ZnSc2O4 spinel; r2SCAN0; enthalpy of formation -3.27 eV/atom
CuInMo2O8 [C2/c]; r2SCAN meta-GGA; V/N 11.4 Å3/atom; vs expt.: volume = 11.46 Å³/atom (diffraction)
NbAs [Pmmn]; r2SCAN meta-GGA; enthalpy of formation -0.75 eV/atom
K14Pb17O24 [P1], (010) surface plane; r2SCAN meta-GGA (remark: perhaps lowered by a distortion); surface energy σ 0.44 J/m2
CuBe2GaSe4 [I-42m]; r2SCAN meta-GGA; enthalpy of formation -0.73 eV/atom
CdZnSn2N4 [Pmn2_1], (010) surface plane; r2SCAN+rVV10; surface energy σ 1.12 J/m2
Cs3K(SO4)Te [Pmc21]; HSE06 hybrid DFT; calculated band gap 3.22 eV
SrSn2As2 [R-3m]; r2SCAN meta-GGA; enthalpy of formation -0.63 eV/atom